NpOs2Si2 (neptunium osmium silicide) (I4/mmm); DFT-PBEsol; bulk modulus: 194 GPa
Zr4Au4AlGa3 intermetallic (P-43m), +3% uniaxial strain along [001]; DFT-HSE06; onset of strong absorption (10 per μm): 1.331 eV; reflectance at 589 nm: 46.99 %; refractive index at 589 nm: 5.009; extinction coefficient at 589 nm: 1.301; extinction coefficient at 193 nm: 2.128
Cs3NaTe4 (Immm); B1WC; calculated smallest direct gap: 1.677 eV
Ca5Bi2OSe (P4/mmm); AM05; volume: 26.5 Å³ per atom
LaYSn2Sb2O12 (P31m), +0.75% biaxial strain in the (0001) plane; AM05; calculated band gap: 1.96 eV
MgCd2Hg2Se5 (magnesium cadmium mercury selenide) (C2/m); PET-OMAD-S (machine-learned potential); lowest optical phonon at the zone centre (negative if imaginary): -60.09 cm⁻¹
ScRh4Ga3 (R-3m); HISS; volume: 13.9 Å³ per atom
Y2Ag intermetallic (P-62m), at 1 GPa; DFT-r2SCAN; density of states within about 0.2 eV of the Fermi level: 0.648 states/eV per atom
Zn2CdS3 (zinc cadmium sulfide) (Cmc21); MS-B86bl; calculated band gap: 2.14 eV
A15 V3Ir, -2.4% biaxial strain in the (110) plane; DFT-PBEsol; volume: 12.9 Å³ per atom; vs experiment: unstrained V3Ir (Pm-3n): volume 13.70 Å³/atom (diffraction)
Sb2B2PAs3 (Cm); DFT-PBEsol; formation energy: 0.12 eV per atom
CaZr4N5 (calcium zirconium nitride) (I4/m); PET-OMat-S (machine-learned potential); formation energy: -1.71 eV per atom
Hg7S2Te5 (R3m), at 0.5 GPa; DFT-r2SCAN; calculated band gap: 0.00 eV
HgPb3Se2Te2 (Cmmm), +2.4% biaxial strain in the (010) plane, other dimensions held; GFN1-xTB (tight binding); energy relative to the unstrained cell: 22.98 meV/atom; mean in-plane stress, positive in tension: 5.245 GPa
B5AlN4P2 (R3); DFT-HSE06; calculated smallest direct gap: 3.637 eV
AgCuAlInSe4 (I-4); DFT-HSE06; formation energy: -0.67 eV per atom
Fe7Co5PdNi intermetallic (P4mm); PET-OMat-S (machine-learned potential); elastic constant C44: 107.9 GPa; Poisson's ratio (Hill average): 0.353; longitudinal speed of sound in a polycrystal: 5.324 km/s; transverse speed of sound in a polycrystal: 2.535 km/s; elastic Debye temperature: 372.8 K
InAl11O17 (indium aluminum oxide) (P63/mmc), +2% biaxial strain in the (10-10) plane, other dimensions held; DFT-PBEsol (remark: without LO-TO splitting); highest zone-center phonon: 927 cm⁻¹
RaNiCl6 (radium nickel chloride) (R-3m); DFT-HSE06; calculated smallest direct gap: 1.362 eV; hole mass (harmonic mean over directions): 1.649 m_e
Hg2BeSeTe2 (P3m1); PET-OMat-S (machine-learned potential); elastic constant C11: 36.12 GPa; elastic constant C12: 45.41 GPa; elastic constant C13: 29.58 GPa; elastic constant C33: 86.38 GPa; elastic constant C44: 15.77 GPa
Al2Co5Ni (I4/mmm); DFT-PBEsol; volume: 11.0 Å³ per atom
MnNi2Ga (P4/mmm); DFT-r2SCAN (remark: not the ground state; doubtful: it includes the strain energy of another functional's geometry); formation energy: -0.32 eV per atom; vs experiment: MnNi2Ga (Fm-3m): formation enthalpy -119 kJ/mol (give or take 0.04, by high-temperature direct reaction calorimetry)
Y3Tl (Pm-3m), -0.75% biaxial strain in the (111) plane; DFT-HSE06; volume: 28.8 Å³ per atom
C14H4Se12 (P21), on the lattice of C14H4S12; HSE06+D3; calculated band gap: 1.60 eV
MoMnFeZn (F-43m), on the lattice of MoMnFeAl; TM; density of states within about 0.2 eV of the Fermi level: 0.891 states/eV per atom; mean Fermi velocity: 1.715 10⁵ m/s; spin polarisation near the Fermi level: -86.62 %; largest spin moment on one atom: 0.979 μB
GaCdBi2 intermetallic (Fm-3m); SevenNet-l3i5 (machine-learned potential); formation energy: 0.11 eV per atom
MgLa2Co2 intermetallic (Cmmm); DFT-r2SCAN; magnetic moment: 0.39 μB per atom
Ca2Ag intermetallic (I4/mmm); DFT-PBEsol; volume: 29.5 Å³ per atom
BaPtSi3 (barium platinum silicide) (I4mm); revTPSS; density of states within about 0.2 eV of the Fermi level: 0.334 states/eV per atom
HfZrO4 (hafnium zirconium oxide) (P21/c); DFT-PBEsol; volume: 12.5 Å³ per atom
NaYIn2I6 (sodium yttrium indium iodide) (R3); DFT-PBEsol; formation energy: -1.16 eV per atom
MoAl5 intermetallic (P321); DFT-HSE06; density of states within about 0.4 eV of the Fermi level: 0.183 states/eV per atom